Computed values

formula, space group, case, method, remark, result, measured
RuTaS4, "P21/c, No. 14", -, PBE, -, E_form -0.49 eV/atom, -
NbSrO2Se, "P4/mmm, No. 123", -, MACE-MPA-0 (machine-learned potential), -, bulk modulus B_0 100 GPa, -
4H-Ge, P63/mmc, -1.2% biaxial strain in the (0001) plane, GFN1-xTB (tight binding), -, lowest zone-center optical phonon frequency (negative if imaginary) 40.48 cm-1, -
ordered In1.5Ga0.5O3, "R3, No. 146", -, r2SCAN, -, effective mass of electrons 0.20 m0, -
hcp Ni, -, -, r2SCAN, -, V/N 10.6 Å³ per atom, "Ni (Fm-3m): volume 10.94 Å³/atom (293 K, diffraction)"
SnSiGe2, R-3m, +2.25% biaxial strain in the (0001) plane, AM05, -, DOS near E_F (about ±0.2 eV) 0.150 states/eV per atom, -
TaVS5, I4mm, -, SevenNet-l3i5 (machine-learned potential), -, E_form -0.35 eV/atom, -
O3-CoLiO2, -, +1.5% uniaxial strain along [0001], PBEsol, -, total energy per atom referenced to zero strain 0.914 meV/atom; stress along the uniaxial loading direction (positive for tension) 2.978 GPa, -
PdCoSi4, "R-3m, No. 166", -, PBEsol, -, V/N 14.0 Å³ per atom, -
ordered W0.5Mo0.5O3, "Amm2, No. 38", -1% biaxial strain in the (001) plane, PBEsol, -, V/N 13.8 Å³ per atom, -
C15 Zn2Mg, -, started as Fd-3m, PET-OMAD-S (machine-learned potential), -, E_form -0.14 eV/atom, Zn2Mg (ε): formation enthalpy -32.7 kJ/mol
Cr3C2, Pnma, -, MACE-MPA-0 (machine-learned potential), -, V/N 8.6 Å³ per atom, volume 9.02 Å³/atom (diffraction)
wolframite-type TaScO4, -, +1.6% biaxial strain in the (100) plane, PBEsol, -, unit cell dimension a 4.711 Å; lattice parameter b 5.762 Å; lattice parameter c 5.179 Å; density 6.851 g/cc; mean nearest-neighbour distance 1.961 Å; shortest O–neighbor distance in the first coordination shell 1.901 Å, -
cubic GeTiO3, -, -, r2SCAN, -, effective mass of electrons 0.29 m0, -
Ga3As3N8, "Pm, No. 6", -, PBE, -, V/N 13.0 Å³ per atom, -
marcasite-type RuP2, -, +1% uniaxial strain along [100], r2SCAN, -, longest Ru–neighbour distance in the first coordination sphere 2.379 Å; average Poisson strain -0.283 %, -
D022 Al3Nb, -, +1.2% uniaxial strain along [001], SevenNet-0 (machine-learned potential), without LO-TO splitting, highest Γ-point phonon frequency 316 cm-1, -
ordered MoSe0.5Te1.5, "P3m1, No. 156", -, r2SCAN, -, theoretical energy gap 0.57 eV, -
AlB2N3, "Fmm2, No. 42", at 1.5 GPa, HSE06@PBE, -, theoretical energy gap 3.33 eV, -
ZnAgPt6, "P4/mmm, No. 123", "+1% uniaxial strain along [100], other dimensions held", PBEsol, -, DOS near E_F (about ±0.2 eV) 0.791 states/eV per atom; total energy per atom referenced to zero strain 1.384 meV/atom; stress along the uniaxial loading direction (positive for tension) 2.971 GPa, -
CdMg2Cu3Sb4, "P-42m, No. 111", -, RPBE, -, V/N 26.7 Å³ per atom, -
NbOCl3, P42/mnm, at 3 GPa, rSCAN, -, theoretical energy gap 2.59 eV, -
PdCoTe4, "P2/m, No. 10", -, PET-OMat-S (machine-learned potential), -, G_Hill 18.10 GPa; isotropic Young's modulus in the Voigt–Reuss–Hill (VRH) scheme 47.86 GPa, -
hcp Hf, "P63/mmc, No. 194", at 3 GPa, r2SCAN, -, DOS near E_F (about ±0.2 eV) 0.660 states/eV per atom; mean Fermi speed 4.274 10⁵ m/s, -